h-BN in P63/mmc, No. 194 (1.5 GPa) was studied in LDA, where its theoretical minimum vertical band gap equals 2.995 eV. Measurements on BN (hexagonal (layered), P63/mmc) find a smallest direct gap of 6.42 eV (film, 300 K, photocurrent excitation spectroscopy).

ScInYN3 in P-3m1, No. 164 was studied in rev-vdW-DF2, where its theoretical minimum vertical band gap equals 0.922 eV.

Within LAK, InGaAlSb3 in Imm2, No. 44 is found to have a theoretical minimum vertical band gap of 0.850 eV.

Within HSE06@PBE, ReO3-type WO3 ((001) in-plane biaxial strain of -0.5%) is found to have a theoretical minimum vertical band gap of 3.248 eV. As measured, unstrained WO3 (P21/c) has a smallest direct gap of 3.5 eV (direct optical gap, photoelectrochemical).